TiTaSi4 (110) (No. 22), 4.1 Å film
functional: PBEsol
calculated Eg: 0.00 eV

Co4WTi (No. 187)
functional: MACE-MPA-0 (machine-learned potential)
isotropic shear modulus μ (Hill approximation): 73.81 GPa
isotropic Young's modulus in the Voigt–Reuss–Hill (VRH) scheme: 196.8 GPa
C11: 328.0 GPa
C12: 151.4 GPa
C13: 132.2 GPa
C33: 288.9 GPa

ZrV2O6H2 (P-3m1), sheet, 1 layer
functional: LAK
E_vac − E_CBM: 4.82 eV

ordered Sn0.5Ge0.5O2 (100) (No. 65), 12.9 Å film
functional: PBE+D3(BJ)
calculated smallest valence-to-conduction band gap at the same k-point: 0.733 eV

ordered In0.8Ga0.2As (No. 160), neutral As vacancy (site 1 of 5), 30-atom cell
functional: PBEsol
average nearest-neighbor outward relaxation at the defect site: -0.346 angstrom
maximum atomic displacement in the host lattice: 0.367 angstrom

CdSiH6 (No. 148), Ga incorporated on the Si sublattice, 1 in 4
functional: PBE
density of states N(E) averaged over approximately EF ± 0.4 eV: 0.106 states/eV per atom

WSeTe (No. 186), two-dimensional (2D) nanosheet, 1 layer
functional: rVV10
ΔHf: -0.09 eV per atom

AlGaPSb (No. 160)
functional: PBEsol
remark: doubtful: the gap is so narrow that the bands may be inverted
effective mass of electrons: 0.13 mₑ

SiSe2 (No. 122)
functional: PBE0@PBE
calculated Eg: 4.08 eV
lab value: SiSe2 (phase not stated): band gap 2.4 eV

Al2BaTe4 (100) (No. 97), 4.2 Å film
functional: PBEsol
ionization potential (IP): 5.27 eV

C, B substituting for C in a sheet, under +2% of biaxial strain in its plane, 5.56% B
functional: r²SCAN
remark: doubtful
work function Φ: 5.44 eV

Al4Ag (No. 187), Ga incorporated on the Al sublattice (site 3 of 5), 1 in 32
functional: PBEsol
substitution energy: 0.06 eV

SnHfO4 (No. 18)
functional: PBEsol
volumetric mass density: 8.355 g/cc
mean distance to the closest neighbouring atom: 2.030 angstrom
cell length a: 4.867 angstrom
cell parameter along the b axis: 5.178 angstrom
cell parameter along the c axis: 5.697 angstrom
mean interatomic distance between tin and its 7 nearest neighbouring atoms: 2.247 angstrom

Pb2SSe (R-3m), (11-20) surface, 8.6 Å film
functional: HSE06@PBE
calculated smallest valence-to-conduction band gap at the same k-point: 1.871 eV
lab value: bulk PbS0.5Se0.5 (alloy, Fm-3m): band gap 0.33 eV (300 K)

ordered Sn0.25Si0.25Ge0.5 (No. 115), neutral antisite Ge on the Sn sublattice, 32-atom cell, from the pure elements
functional: SevenNet-0 (machine-learned potential)
E_form: -0.10 eV

FeSe, two-dimensional (2D) nanosheet
functional: PBE
remark: doubtful
work function Φ: 4.40 eV

ordered Hf0.5Ti0.5S2 (No. 10)
functional: r²SCAN
remark: doubtful: it includes the strain energy of another functional's geometry
ΔHf: -1.65 eV per atom

HfSnS2Se2 (P2/m)
functional: LDA
remark: doubtful: it includes the strain energy of another functional's geometry
ΔHf: -0.89 eV per atom

FeNi (10-10) (No. 166), 5.7 Å film
functional: LDA
density of states N(E) averaged over approximately EF ± 0.2 eV: 1.161 states/eV per atom
degree of spin polarisation around EF: -70.21 %
largest local magnetic moment (spin contribution): 2.956 Bohr magnetons

Al3Cu (No. 123)
functional: PBE
density of states N(E) averaged over approximately EF ± 0.4 eV: 0.345 states/eV per atom

Zn3MgCd4Te8 (No. 119)
functional: PBEsol
ΔHf: -0.43 eV per atom

SnPbO2 (No. 99), two-dimensional (2D) nanosheet, 1 layer
functional: rev-vdW-DF2
cleavage energy Ecl: 0.44 J/m^2

MoCr2W3N6 (No. 146)
functional: PET-OMat-S (machine-learned potential)
cell volume per atom: 9.5 Å3/atom

Mo2WSi6, (001) thin film, about 10 Å thick ({100} on the underlying tetragonal axes)
functional: PBEsol
cell length a: 3.196 angstrom
cell parameter along the b axis: 7.821 angstrom
mean distance to the closest neighbouring atom: 2.552 angstrom
thickness d from the bottommost to the topmost atom: 7.881 angstrom

In3Sb2As (No. 4), neutral antisite Sb on the As sublattice, 24-atom cell
functional: PBEsol
calculated E_gap (HOMO-LUMO): 0.000 eV

CuS2 (Pnnm), (100) surface, 9.4 Å film
functional: PBE
density of states N(E) averaged over approximately EF ± 0.2 eV: 0.546 states/eV per atom

B2 CsH (110), 5.4 Å film
functional: PBE
film thickness (nucleus to nucleus): 2.695 angstrom
smallest interatomic separation: 3.118 angstrom

CuIn2S4 (Fd-3m)
functional: LDA
ΔHf: -0.58 eV per atom

CsCl-type LiMg (110), 4.8 Å film
functional: PBEsol
density of states N(E) averaged over approximately EF ± 0.2 eV: 0.689 states/eV per atom

NiPt3Si4 (No. 6)
functional: RPBE
density of states N(E) averaged over approximately EF ± 0.4 eV: 0.266 states/eV per atom

3R-MoTe2 (No. 160)
functional: LDA
remark: doubtful: it includes the strain energy of another functional's geometry
ΔHf: -0.28 eV per atom
lab value: MoTe2 (P21/m): formation enthalpy -84 kJ/mol, or -0.2902 eV/atom (powder, 298.15 K, quoted from O'Hare and Hope)

MgO, (001) thin film, about 8 Å thick, with Ni for the outermost Mg
functional: PBEsol
work function Φ: 4.66 eV